Simulation summary

Crystal	Symmetry	System	Functional	Remark	Result	observed
ordered In0.75Ga0.25Sb	I-42m	-	r2SCANh	doubtful: it includes the strain energy of another functional's geometry	total energy with respect to the P-4m2-ordered phase -5.033 meV per atom	-
CaNi2Sb2	C2/m	-	DFT (r2SCAN)	-	shortest distance between nickel and a neighbouring atom 2.480 Å	-
AgC4N3	Ima2	-0.8% biaxial strain in the (010) plane	rev-vdW-DF2	doubtful	electron effective mass m* 3.89 m₀	-
TiS2Br2	C2/m	fixed ZrS2Br2 cell	HSE06+D3	-	⟨dNN⟩ 2.347 Å; average nearest-neighbor distance at the 8-coordinate Ti site 2.596 Å	-
Ba2Nb5O9	P4/mmm	+0.75% biaxial strain in the (100) plane	r2SCAN+D3(BJ)+SOC	-	mean atomic volume 13 Å^3/atom	unstrained Ba2Nb5O9 (P4/mmm): volume 13.29 Å³/atom (diffraction)
gamma-TeO2	P2_12_12_1	-2% uniaxial deformation along [001]	SG4	-	photon energy at which the absorption coefficient reaches 10 μm⁻¹ 3.272 eV; reflectivity at 589 nm 20.09 %; refractive index at 589 nm 2.625; imaginary refractive index (589 nm) 0.000; refractive index at 193 nm 2.022; imaginary refractive index (193 nm) 1.704	unstrained TeO2 (amorphous): refractive index 2.2 (at 589 nm)
YScPt2	P4/mmm	-	PET-OMAD-S (machine-learned potential)	-	compression modulus 123 GPa	-
MnPt3Ni4	P4/mmm	+1% (001) biaxial strain, out-of-plane dimension fixed	DFT (PBEsol)	not the ground state	⟨dNN⟩ 2.568 Å; minimum distance from Pt to its nearest neighbors 2.608 Å; maximum first-shell Pt–neighbour separation r_max 2.712 Å	-
CoNi3Pd4	R3m	-	DFT (r2SCAN)	-	electronic DOS in a window of about ±0.2 eV centered on the Fermi energy 0.832 states/eV per atom; DOS spin polarization near EF -64.44 %; largest on-site spin moment 2.163 μ_B	-
RuO4	C2/c	under biaxial strain of -1% in the (001) plane	GW (G0W0@r2SCAN)	-	calculated band gap Eg 4.8 eV	-
Fe2Pt5Zn	I4/mmm	fixed Fe2Ni5Zn cell	DFT (PBEsol)	-	net magnetic moment μ 0.4 Bohr magnetons per atom	-
Pb3Cl2Br4	P-3m1	-	rev-vdW-DF2	doubtful: it relaxed to a cell whose proportions differ from the given one's by over 8%	mean atomic volume 34 Å^3/atom	-
Y5Nb2O12	C2/m	under biaxial strain of +1% in the (001) plane	MACE-MPA-0 (machine-learned potential)	-	mean atomic volume 14 Å^3/atom	-
Y3Co7Pt2	R-3m	-	hybrid DFT (HSE06)	-	calculated band gap Eg 0.0 eV	-
Y2CoTiO6	R-3	-	PET-OMat-S (machine-learned potential)	-	elastic stiffness coefficient c44 50.17 GPa; Poisson's ratio (Voigt–Reuss–Hill average) 0.300; longitudinal wave velocity of the polycrystalline aggregate 6.001 km s⁻¹; transverse sound velocity vt of the polycrystalline aggregate 3.209 km s⁻¹; elastic Debye temperature θD 467.3 K	-
GeSi7C2	Imm2	+0.75% shear strain between [010] and [001]	HSE12s	-	calculated band gap Eg 0.0 eV	-
CsRbLi2Cd2Te4	C222	-	DFT (PBEsol)	-	calculated lowest direct bandgap 1.476 eV	-
Cr3Rh7	C2/m	fixed Cr3Pt7 cell	DFT (PBEsol)	-	electronic DOS in a window of about ±0.2 eV centered on the Fermi energy 1.131 states/eV per atom; DOS spin polarization near EF 31.69 %; largest on-site spin moment 2.432 μ_B	-
LuVPO	Pmma	-	DFT (r2SCAN)	-	net magnetic moment μ 0.0 Bohr magnetons per atom	-
MgHf4N5	Immm	fixed MgTi4N5 cell	PET-MAD-S 1.6 (machine-learned potential)	-	arithmetic mean of the Voigt and Reuss shear moduli 231.7 GPa; Young's modulus (Voigt–Reuss–Hill average) 592.3 GPa; Poisson's ratio (Voigt–Reuss–Hill average) 0.278; longitudinal wave velocity of the polycrystalline aggregate 7.331 km s⁻¹; transverse sound velocity vt of the polycrystalline aggregate 4.063 km s⁻¹; elastic Debye temperature θD 634.8 K	-
La2ScAlO6	R-3	-	GW (G0W0@PBE)	-	calculated band gap Eg 7.3 eV	-
gamma-MoC	P-6m2	+1.8% shear strain between [0001] and [11-20]	HISS	-	electronic DOS in a window of about ±0.2 eV centered on the Fermi energy 0.139 states/eV per atom; strain energy 3.246 meV per atom; shear stress τ 5.755 GPa	-
C16H2Br2F10N4	P-1	at 4 GPa	HSE06+D3	-	mean atomic volume 11 Å^3/atom	C16H2Br2F10N4 (P-1) at ambient pressure: volume 12.45 Å³/atom (100 K, diffraction)
C4F6	R-3m	-	TASK	-	calculated band gap Eg 7.2 eV	-
Nb2AgCo3	R-3m	-	DFT (r2SCAN)	doubtful: the average over energy may be far from the value at the Fermi level itself, and can even change the other way	electronic DOS in a window of about ±0.2 eV centered on the Fermi energy 1.414 states/eV per atom	-
GdIrC2	Pnma	-	PBE+U	-	lattice parameter along the a axis 6.429 Å; b 4.529 Å; c 6.946 Å	-
FeSe4	C2/m	-	PET-OMat-S (machine-learned potential)	-	mean atomic volume 20 Å^3/atom	-
C10H2CuF12O4	P-1	at 3 GPa	DD-r2SCANH	-	net magnetic moment μ 0.0 Bohr magnetons per atom	-
Zr2TiWS8	P-3m1	-	HSE06+D3(BJ)	-	calculated band gap Eg 0.0 eV	-
33R-SiC	-	-	DFT (r2SCAN)	-	mean atomic volume 10 Å^3/atom	SiC (P3m1): volume 10.33 Å³/atom (diffraction)
ordered Mg0.25Zn0.75S0.75Te0.25	P3m1	+4.5% shear, axes [0001] and [1-100]	DFT (PBEsol)	-	calculated lowest direct bandgap 0.325 eV	-
AuLi8	I4/mmm	-	DFT (r2SCAN)	-	heat of formation -0.2 eV per atom	-